| crystal | space group | system | method | remark | result | lab value |
|---|---|---|---|---|---|---|
| (1 0 0) θ-Al<sub>2</sub>O<sub>3</sub> surface | - | slab thickness = 11.5 Å | HSE | - | calculated smallest direct gap 6.250 eV | bulk Al2O3 (sapphire, R-3c): band gap = 9.0 eV |
| HfZr<sub>2</sub>AlC<sub>4</sub> | Pmmm | Nb<sub>Zr</sub> defect, with 12.5% niobium | DFT-LDA | - | density of states within about 0.4 eV of the Fermi level 0.332 states/eV per atom | - |
| (1 0 0) Pb<sub>2</sub>Be<sub>2</sub>MgS<sub>5</sub> surface | C2/m | slab thickness = 19.3 Å | GGA-PBEsol | - | ionization potential 5.39 eV | - |
| Lu<sub>2</sub>Y<sub>2</sub>N<sub>3</sub>F<sub>3</sub> | Pm | - | PET-MAD-S 1.6 (machine-learned potential) | - | energy of formation -2.79 eV per atom | - |
| VAlO<sub>3</sub> | R3c | - | GGA-PBE | - | lattice constant a 4.951 Å; lattice constant c 13.46 Å | - |
| InGa<sub>5</sub>Te<sub>6</sub> | Cm | - | rev-vdW-DF2 | - | mean electron mass 0.13 electron masses | - |
| (1 1 0) HfSiO<sub>4</sub> surface | F-43m | slab thickness = 8.7 Å | GGA-PBE | - | mean distance to the nearest neighbour 1.677 Å; distance between the film's outermost nuclei 8.705 Å; shortest distance between two atoms 1.552 Å | - |
| AuIn<sub>2</sub> | - | (110) surface slab, ~9 Å thick | GGA-PBEsol | - | work function 4.33 eV | - |
| GaTaO4 | Pmc21 | (010) surface, 15.0 Å film | HSE06@PBE | - | ionization potential 8.84 eV | - |
| TiCrN2 | P4/mmm | (110) surface, 8.4 Å film | r²SCAN | - | work function 3.36 eV | - |
| (11-20) MgZnSe<sub>2</sub> surface | P3m1 | slab thickness = 8.3 Å | PBEsol+D3(BJ) | doubtful: it includes the strain energy of another functional's geometry | surface energy 0.59 J/m² | - |
| In<sub>2</sub>Ga<sub>2</sub>P<sub>3</sub>As | Cmm2 | S<sub>As</sub> defect, 1-in-4 replacement | r²SCAN | - | lattice constant a 8.040 Å; lattice constant b 8.152 Å; lattice constant c 5.759 Å; mean distance from the doped site to its 4 nearest neighbours 2.549 Å; change in volume per atom 0.264 % | - |
| Hf<sub>3</sub>ZrO<sub>8</sub> | I-42m | - | SevenNet-0 (machine-learned potential) | - | energy of mixing from ZrO2 and HfO2 in the P42/nmc structure -0.703 meV/atom | - |
| (11-20) ZrTiVN<sub>3</sub> surface | P3m1 | slab thickness = 9.1 Å | GGA-PBE | doubtful: it includes the strain energy of another functional's geometry | surface energy 2.15 J/m² | - |
| Mn<sub>2</sub>P<sub>2</sub>As<sub>3</sub>Br<sub>2</sub>Cl | Cm | - | vdW-DF-cx | doubtful: it includes the strain energy of another functional's geometry | energy of formation -0.26 eV per atom | - |
| HfTa2C3 | P2/m | - | LAK | - | density of states within about 0.4 eV of the Fermi level 0.258 states/eV per atom | - |
| wurtzite InN | P63mc | (10-10) surface, 12.4 Å film | RPBE | - | calculated band gap 0.35 eV | bulk InN (wurtzite, P63mc): band gap = 0.7 eV (298 K, approximate) |
| (11-20) MgGeN<sub>2</sub> surface | P3m1 | slab thickness = 8.0 Å | PBE+D3(BJ) | - | electron affinity 4.16 eV | - |
| Bi<sub>2</sub>Te<sub>3</sub> | R-3m | - | PBE+D3(BJ) | - | volume 33.7 Å³ per atom | volume = 33.87 Å³/atom (diffraction) |
| L11 NiCu | R-3m | (11-20) surface, 6.2 Å film | GGA-PBEsol | - | work function 4.65 eV | - |
| L10 NiFe | P4/mmm | (110) surface, 10.7 Å film | rVV10 | doubtful | density of states within about 0.2 eV of the Fermi level 0.927 states/eV per atom; spin polarisation near the Fermi level -54.63 % | - |
| SnPt<sub>2</sub>Se<sub>6</sub> | - | ultrathin sheet | GGA-PBE | - | ionization potential 5.56 eV | - |
| ilmenite CoTiO<sub>3</sub> | - | - | r²SCAN | - | volume 10.2 Å³ per atom | volume = 10.27 Å³/atom (diffraction) |
| NiAl | R-3m | C<sub>i</sub><sup>0</sup> defect, supercell size: 32 atoms, chemical potential limit: Ni-rich | r²SCAN | - | defect formation energy 1.60 eV | - |